First-principles data

Calculations on TlIn2GaO5 (P63/mmc) with DFT (r2SCAN) yield a fractional area of the dominant set of symmetry-equivalent faces on the Wulff polyhedron of 99 % and an elongation ratio of the Wulff shape of 1.
Calculations on Nb16Ni7O48V (C2) with r²SCAN+U yield a crystallographic density D_x of 5.57 g/cm3 and a formation energy with respect to competing phases of 2 meV/atom.
Calculations on LaVO4 (P21/c) with hybrid DFT (HSE06) yield a theoretical E_gap of 5.2 eV. In experiments on it, the band gap is 3.4 eV (monoclinic monazite, powder, 300 K, diffuse reflectance).
Calculations on FeI12Pt5 (I-4m2) with r²SCAN+rVV10 yield a bulk modulus B_0 of 16 GPa.
Calculations on cupric oxide (P42/m) with r²SCAN+U yield a largest atomic magnetic moment of 0.66 μ_B, a J_s of 0.00 T and a magnetic energy difference ΔE = E_other − E_FM (lowest-energy other order) of -34 meV per magnetic atom. As measured, CuO (C2/c) has an ordered moment of 0.65 μB (for Cu).
Calculations on the (210) surface of Ba2YNbO6 (Fm-3m) with DFT (r2SCAN) yield a surface energy of 1.3 J m-2.
With DFT (r2SCAN), we obtain for AgClIr2P2 (P4/nmm) a theoretical E_gap of 0.0 eV.
Calculations on Y9CN5F6 (Cm) with DFT (r2SCAN) yield a bulk modulus B_0 of 126 GPa.
With DFT (r2SCAN), we obtain for N6Ta5 (P6322) a direction-averaged CLTE at 300 K (full QHA with r2SCAN) of 5.7 10⁻⁶/K and a r²SCAN fraction of the positive part of CTE(300 K) compensated by modes with γ_i < 0 of 0.00 %.
Calculations on C8Nb3Sc6 (P-31m) with DFT (r2SCAN) yield a cell volume per atom of 13 Å^3/atom.
With r²SCAN+rVV10, we obtain for CuIn3Se5 (P21) a shear modulus of 18 GPa and an elastic modulus of 46 GPa.
With DFT (r2SCAN), we obtain for KGe3Si2 (C2/m) a formation energy of 0.0 eV per atom.
With TDDFT on the F centre (PBE0, in an embedded cluster), we obtain for ordered Sr0.75Ca0.25O (Pm-3m) a TDDFT ⟨E_abs⟩ of the F center of 3.24 eV, a lowest F-center absorption energy (TDDFT) of 3.24 eV and a F-centre absorption band splitting by time-dependent density functional theory of 0.00 eV.
With r²SCAN+rVV10, we obtain for OSiTe (P21/c) a cell volume per atom of 25 Å^3/atom.
With DFT (r2SCAN), we obtain for H_i in Nd2Pt2Th (R-3) (remark: 4f moments left out) a binding energy of a single interstitial H atom of 1.03 eV, a volume occupied by a single inserted H atom of -1.6 Å³ and a Δμ_tot of the cell upon incorporation of a single H atom of 0.00 μ_B.
With r²SCAN+D4, we obtain for the (010) face of BiCl4I (C2/c) an ionization energy of 7.1 eV.